Q: What does LAK give for NSi2Sr6 (Fm-3m, no. 225)?
A: The density of states within about 0.2 eV of the Fermi level is 0.556 states/eV per atom.

Task: estimate the GGA-PBEsol result for rubidium hexachlorotitanate (Rb2TiCl6) (P-3m1, no. 164).
Answer: volume 27 Å³ per atom
In the lab, Rb2TiCl6 (Fm-3m) shows a volume of 27.13 Å³/atom (diffraction).

Task: estimate the r²SCAN result for AgInSn2 (P4/mmm, no. 123) (under +2.25% shear between [100] and [001]) (remark: without LO-TO splitting).
Answer: top optical phonon 103 cm⁻¹

Task: estimate the r²SCAN+rVV10 result for PSnSr (P4/nmm, no. 129).
Answer: density of states within about 0.2 eV of the Fermi level 0.260 states/eV per atom